{"compound": "W3MoS4Se4", "space_group": "P3m1, trigonal", "system": "(0001)-plane biaxial strain: -2%", "method": "GFN1-xTB (tight binding)", "calculated band gap [eV]": 0.98}
{"compound": "ZrTi3V2N6", "space_group": "Pmm2", "method": "DFT-PBEsol", "calculated band gap [eV]": 0.00}
{"compound": "LaYAl2O6", "space_group": "I-42m, tetragonal", "method": "DFT-PBE", "calculated band gap [eV]": 3.68}
{"compound": "ZrSi2O6", "space_group": "C222", "system": "-1% uniaxial strain along [100]", "method": "HSE06@PBE", "calculated band gap [eV]": 6.72}
{"compound": "Si5C3Ge2", "space_group": "I-4m2, tetragonal", "system": "at p = 3 GPa", "method": "BLYP", "calculated band gap [eV]": 0.00}
{"compound": "AgBiAsI", "space_group": "Pm", "system": "at 1.5 GPa", "method": "DFT-PBE", "calculated band gap [eV]": 0.00}
{"compound": "TaWSe4", "space_group": "P-6m2", "system": "+1% biaxial strain in the (0001) plane", "method": "DFT (LDA)", "calculated band gap [eV]": 0.00}
{"compound": "W3MoSe6Te2", "space_group": "Pmm2, orthorhombic", "system": "shear strain of +5.4% between the [010] and [001] directions", "method": "PBE0", "calculated band gap [eV]": 1.91}
{"compound": "CuAu-ordered GaAlN2", "method": "HSE06@PBE", "calculated band gap [eV]": 4.17}
{"compound": "SnGe2S3", "space_group": "Cm, monoclinic", "method": "PBE0@PBE", "calculated band gap [eV]": 1.83}
{"compound": "Cs2MgH2F2", "space_group": "I4/mmm, tetragonal", "system": "+3% strain applied along the [001] axis", "method": "HSE06@PBE", "calculated band gap [eV]": 4.84}
{"compound": "Sc3AlB2N6", "space_group": "Amm2, orthorhombic", "system": "using the Ga3AlB2N6 cell parameters", "method": "rev-vdW-DF2", "calculated band gap [eV]": 0.00}
{"compound": "AuAlSb4O12", "space_group": "P2/m, monoclinic", "method": "DFT-HSE06", "calculated band gap [eV]": 0.00}
{"compound": "NdRh3C", "space_group": "Pm-3m, cubic", "method": "DFT-PBE", "calculated band gap [eV]": 0.00}
{"compound": "Nb2Ta3Ru3", "space_group": "R-3m, rhombohedral", "system": "at p = 12 GPa", "method": "DFT-r2SCAN", "calculated band gap [eV]": 0.00}
{"compound": "TiSiC2", "space_group": "P3m1", "system": "on the lattice of HfSiC2", "method": "DFT-r2SCAN", "calculated band gap [eV]": 1.19}
{"compound": "Ba2YNbO6", "space_group": "Fm-3m", "measured": "band gap = 3.8 eV (powder, diffuse reflectance)", "method": "PW91", "calculated band gap [eV]": 3.01}
{"compound": "In2AlSb3", "space_group": "I-4m2, tetragonal", "method": "DFT (LDA)", "remark": "doubtful: the gap is so narrow that the bands may be crossed or inverted", "calculated band gap [eV]": 0.07}
{"compound": "Mo9PtNiCu", "space_group": "P4mm", "method": "PW91", "calculated band gap [eV]": 0.00}
{"compound": "Mg4SeTe3", "space_group": "P3m1", "system": "+1.5% biaxial strain in the (0001) plane, other dimensions held", "method": "HSE06@PBE", "calculated band gap [eV]": 2.65}
{"compound": "zincblende aluminium phosphide", "space_group": "F-43m, cubic", "system": "(001)-plane biaxial strain: -2%", "measured": "unstrained AlP (F-43m): band gap = 2.45 eV (300 K, indirect)", "method": "HSE06@PBE", "calculated band gap [eV]": 2.13}
{"compound": "PdNi3Ge2Si2", "space_group": "Pm", "method": "LAK", "calculated band gap [eV]": 0.00}
{"compound": "Zr3Ge3N8", "space_group": "C2", "system": "+0.5% biaxial strain in the (100) plane", "method": "DFT-PBEsol", "calculated band gap [eV]": 1.52}
{"compound": "GaAl3As4", "space_group": "Pm", "measured": "Ga0.25Al0.75As (alloy, F-43m): band gap = 2.0 eV (300 K, indirect, Schottky barrier photoresponse)", "method": "PBE+D3", "calculated band gap [eV]": 1.05}